Calculations on orthorhombic MoTa2NbC4 [No. 47] with DFT-HSE06 yield an electronic DOS in a window of about ±0.2 eV centered on the Fermi energy of 0.335 states/eV per atom. With PET-MAD-S 1.6 (machine-learned potential), we obtain for monoclinic K2HfF4BrCl [No. 8] a G_Hill of 12.13 GPa, a Young's modulus (Voigt–Reuss–Hill average) of 30.45 GPa, a highest phonon frequency at q = 0 for the cell used in the calculation of 565.9 cm-1, a Poisson's ratio ν_H in the Hill approximation of 0.255, a polycrystalline longitudinal sound velocity of 3.090 km s⁻¹ and a v_t (polycrystal) of 1.772 km s⁻¹. With MACE-MPA-0 (machine-learned potential), we obtain for ScAgSi [P-6m2] a bulk elastic modulus of 89 GPa. Calculations on Mg2CdZnSe4 [P-4m2] with DFT-PBEsol yield an elastic stiffness c13 of 45.37 GPa, an elastic stiffness c33 of 66.80 GPa, an elastic stiffness c44 of 23.48 GPa, a Poisson's ratio ν_H in the Hill approximation of 0.352, a polycrystalline longitudinal sound velocity of 4.138 km s⁻¹ and a v_t (polycrystal) of 1.978 km s⁻¹. With DFT-HSE06, we obtain for tetragonal YCuNiP2 [No. 119] (constrained to the CaCuNiP2 lattice) an electronic DOS in a window of about ±0.2 eV centered on the Fermi energy of 0.207 states/eV per atom. Calculations on trigonal CdPbSeTe [No. 156] with r2SCAN+D3(BJ) yield a volume of 33.8 Å^3/atom. With PET-OMat-S (machine-learned potential), we obtain for orthorhombic Ta3Mn [No. 65] an E_form of 0.00 eV atom⁻¹. With DFT-HSE06, we obtain for trigonal InGa3Al2P6 [No. 156] a theoretical lowest direct bandgap of 1.893 eV. With HISS, we obtain for R-Nb2O5 a volume of 13.7 Å^3/atom. As measured, it has a volume of 14.64 Å³/atom (diffraction). With DFT-PBEsol, we obtain for monoclinic CuHg2GaTe3S [No. 8] ((001) in-plane biaxial strain of +3.6%) a maximum first-shell Te–neighbour separation r_max of 2.814 Å and a strain component in the direction normal to (001) of -4.758 %. Calculations on cubic TaNiGa [No. 216] (+2% biaxial strain parallel to (001), zero out-of-plane strain) with DFT-HSE06 (remark: without LO-TO splitting) yield a highest optical phonon frequency at Γ of 257 cm-1. With DFT-r2SCAN, we obtain for Ir2Ni [Immm] an electronic DOS in a window of about ±0.2 eV centered on the Fermi energy of 1.051 states/eV per atom, an average v_F of 3.849 10⁵ m/s, a directionally averaged bare plasma frequency of 6.288 eV and a (ρλ)_avg over directions of 6.110 10⁻¹⁶ Ω m². With DFT-HSE06, we obtain for tetragonal In2SeBr4 [No. 139] a theoretical lowest direct bandgap of 2.272 eV. With DFT-HSE06, we obtain for triclinic K3ZnF6 [No. 2] (remark: without LO-TO splitting) a highest optical phonon frequency at Γ of 516 cm-1. With DFT-PBEsol, we obtain for cubic MgTiCuZn [No. 216] ((110) in-plane biaxial strain of +1%) a lowest optical-branch frequency at the BZ center (negative for an imaginary mode) of 118.6 cm-1. Calculations on tetragonal CsK2OI [No. 123] with TM yield a theoretical energy gap of 0.40 eV.